GeSi3O8 (P2/m) by GW (G₀W₀@PBE) -> theoretical lowest direct band-gap energy E_dir 6.104 eV
rock-salt lithium bromide, 0.5 GPa by PBE -> volume per atom 20.7 Å³ per atom [expt.: LiBr (Fm-3m) at ambient pressure: volume 20.81 Å³/atom (diffraction)]
Bi2SSeTe (R3m, No. 160) by PBE+D3(BJ) -> volume per atom 28.8 Å³ per atom
RuAu4 (R-3m), +0.75% biaxial strain in the (0001) plane by PBE -> ε⊥ (normal to the (0001) plane) -0.891 %